A neutral As-on-Be antisite in ordered Na0.5Li0.5BeAs (P-3m1) (54-atom cell, from the pure elements) was studied in rMS-RPBEl (remark: doubtful: it includes the strain energy of another functional's geometry), where its defect formation energy equals 2.52 eV.
Within PBEsol, the (10-10) facet of Zr2Ta3Ir (P63/mmc) (4.8 Å film) is found to have a surface energy of 2.58 J/m².
Within TASK, the (100) facet of Ca2CdAsSb (Cmc21) (8.8 Å film) is found to have an electron affinity of 1.88 eV.
As substituting for Bi in BiNiF6 (R-3) (1 in 4) was studied in HSE12s (remark: doubtful: it relaxed to a cell whose proportions differ from the given one's by over 8%), where its density of states within about 0.4 eV of the Fermi level equals 0.059 states/eV per atom, its spin polarisation near the Fermi level equals 99.90 %, its net spin moment of the cell equals 6 μB and its largest spin moment on one atom equals 1.781 μB.
ordered Hf2.5Zr0.5Se4 (P1) was studied in PET-MAD-S 1.6 (machine-learned potential), where its shear modulus (Hill average) equals 44.37 GPa, its Young's modulus (Hill average) equals 113.6 GPa, its highest zone-centre vibration of the computed cell equals 241.0 cm⁻¹, its energy of mixing from Zr3Se4 and Hf3Se4 in the C2/m structure equals -2.456 meV/atom, its Poisson's ratio (Hill average) equals 0.280 and its longitudinal speed of sound in a polycrystal equals 4.088 km/s.
Within r²SCAN+D3(BJ), a neutral S vacancy (site 7 of 7) in Nb2Mo2S7Se (P3m1) (36-atom cell, from the pure elements) is found to have a defect formation energy of 2.99 eV.
Within LAK, the (11-20) facet of NaIrS2 (P-3m1) (9.1 Å film) is found to have an ionization potential of 4.67 eV.
GaNbO4 (P2/c) was studied in SevenNet-l3i5 (machine-learned potential) (remark: without LO-TO splitting), where its top optical phonon equals 775 cm⁻¹.
Within r2SCAN, the (100) facet of CoPt2Cu4 (Immm) (5.3 Å film) is found to have a mean distance to the nearest neighbour of 2.496 Å, a distance between the film's outermost nuclei of 3.962 Å and a shortest distance between two atoms of 2.449 Å.
The (010) facet of Pt4Pd3 (Immm) (9.8 Å film) was studied in r²SCAN+SOC, where its density of states within about 0.2 eV of the Fermi level equals 1.608 states/eV per atom.
Within MACE-MPA-0 (machine-learned potential), La-site Ba in La2PdCu3As4 (P-4m2) (1 in 8) is found to have a substitution energy of 0.94 eV.
The (101) surface of Ti5Ru4Cu (P4/m) (11.1 Å film) was studied in r2SCAN, where its calculated band gap equals 0.00 eV.
Within HISS, Ca2LaN2 (R-3m) is found to have a density of states within about 0.2 eV of the Fermi level of 0.127 states/eV per atom.
Within r2SCAN, the (100) facet of PdZn3 (I4/mmm) (3.7 Å film) is found to have a work function of 4.30 eV.
Within r2SCAN, Ta3S5 (P1) is found to have a lattice constant a of 5.795 Å, a lattice constant b of 7.132 Å and a lattice constant c of 7.890 Å.
AuAgIn (I4mm) was studied in optB86b-vdW (remark: doubtful: it includes the strain energy of another functional's geometry), where its energy of formation equals -0.11 eV per atom.
Te-site P in Y5Te (P4/mmm) (1 in 4) was studied in HSE06 (remark: doubtful: it includes the strain energy of another functional's geometry), where its substitution energy equals 0.45 eV.
ordered Hf0.5Zr0.5Br2Cl (C2) was studied in LDA (remark: doubtful: it includes the strain energy of another functional's geometry), where its energy of formation equals -1.89 eV per atom.
Within r2SCAN, Sc2SiO5 (I41/amd) is found to have an energy of formation of -3.54 eV per atom.
Within r2SCAN, Hf-site Na in ordered Hf0.5Zr0.5V2 (F-43m) (1 in 4) is found to have a lattice constant a of 7.381 Å, a mean distance from the doped site to its 16 nearest neighbours of 3.230 Å and a change in volume per atom of 3.001 %.
SnTeS4 (Pmn21) was studied in rVV10, where its mean electron mass equals 0.20 electron masses.
Within r2SCAN, ordered Ba0.25Sr0.75TiO3 (P4/mmm) is found to have a calculated widest gap near the Fermi level of 2.224 eV and a calculated gap between filled and empty levels of 2.224 eV. In experiments on Ba0.25Sr0.75TiO3 (alloy, Pm-3m), the band gap is 3.4 eV (film, UV-vis spectrophotometry).
Within GW (G₀W₀@r²SCAN), K2MgZrSe3S (Pm) is found to have a calculated band gap of 2.26 eV.
Within M06-HF, BaPb3Se4 (P4/mmm) is found to have a calculated band gap of 6.57 eV.
La2ScZrAs4 (P2/m) was studied in HSEsol, where its density of states within about 0.4 eV of the Fermi level equals 0.235 states/eV per atom.
Within r²SCAN+rVV10, Cu2MoBr6 (R-3) is found to have an energy of formation of -0.73 eV per atom.
Within MACE-MPA-0 (machine-learned potential), CrTi2MoN4 (P3m1) is found to have a lowest optical phonon at the zone centre (negative if imaginary) of 102.7 cm⁻¹.
Within rev-vdW-DF2, a neutral P vacancy (next to 2 Nb, 3 Ta and 1 W) in Ta4NbWP6 (Imm2) (36-atom cell) is found to have a density of states within about 0.4 eV of the Fermi level of 0.342 states/eV per atom.
Within PBEsol, Cr-site vanadium in LaCr2P2 (I4/mmm) (1 in 10) is found to have a lattice constant a of 3.743 Å, a lattice constant c of 11.73 Å, a mean distance from the doped site to its 4 nearest neighbours of 2.337 Å and a change in volume per atom of 0.457 %.
Within MGGAC, the (010) facet of Pd3Ag2Sn (Cmmm) (6.1 Å film) is found to have a density of states within about 0.2 eV of the Fermi level of 0.278 states/eV per atom.
Within r²SCAN+SOC, Zr-site Sc in ZrPtGa (P-62c) (1 in 12) is found to have a density of states within about 0.4 eV of the Fermi level of 0.357 states/eV per atom.
Within SevenNet-0 (machine-learned potential), Sc4GeS3 (I4/mmm) is found to have a shear modulus (Hill average) of 31.33 GPa, a Young's modulus (Hill average) of 83.72 GPa, an elastic constant C11 of 164.9 GPa, an elastic constant C12 of 43.94 GPa, an elastic constant C13 of 45.23 GPa and an elastic constant C33 of 167.0 GPa.